Calculated properties

CoThN [Cmcm] was studied in r²SCAN, where its V/N equals 16 Å3/atom.

Within r²SCAN+rVV10, α-bismuth monobromide is found to have a V/N of 35 Å3/atom. As measured, it has a volume of 33.90 Å³/atom (diffraction).

Within r²SCAN, Cu4FeGe2S7 [C2] is found to have a V/N of 18 Å3/atom.

SrCuTeF [P4/nmm] was studied in r²SCAN+rVV10, where its V/N equals 20 Å3/atom.

iron(III) chloride [Imm2] was studied in r²SCAN+U+rVV10, where its V/N equals 26 Å3/atom. In the lab, FeCl3 (R-3) shows a volume of 23.12 Å³/atom (diffraction).

Within r²SCAN, Ca3Mn4O8 [C2] is found to have a V/N of 12 Å3/atom.

CsCu2IBr2 [Cmcm] was studied in r²SCAN+rVV10, where its V/N equals 30 Å3/atom.

LiIrB [P63/mmc] (non-spin-polarized) was studied in r²SCAN, where its V/N equals 14 Å3/atom. Experiment gives LiIrB (Fddd) a volume of 12.21 Å³/atom (diffraction).

Within r²SCAN, Ta5Co8Ga3 [Pm-3m] is found to have a V/N of 13 Å3/atom.

Within PBE, lithium zinc thiophosphate [I-4] is found to have a V/N of 22 Å3/atom. In the lab, it shows a volume of 20.96 Å³/atom (diffraction).

bcc tin was studied in r²SCAN, where its V/N equals 27 Å3/atom. Measurements on Sn (I41/amd) find a volume of 27.06 Å³/atom (298 K, diffraction).

Na2(OH)I [C2/c] was studied in PBE, where its V/N equals 25 Å3/atom.

Within PBEsol, silver copper sulfide [Pnma] is found to have a V/N of 17 Å3/atom. As measured, AgCuS (Pmc21) has a volume of 17.58 Å³/atom (13 K, diffraction).

Within r²SCAN+rVV10, Rb3TaTe4 [I-43m] is found to have a V/N of 42 Å3/atom.

Within r²SCAN+rVV10, Cd3Si13P12Cl10 [P31m] is found to have a V/N of 24 Å3/atom.

Within optB86b-vdW, BaPbSb2 [P4/mmm] is found to have a V/N of 31 Å3/atom.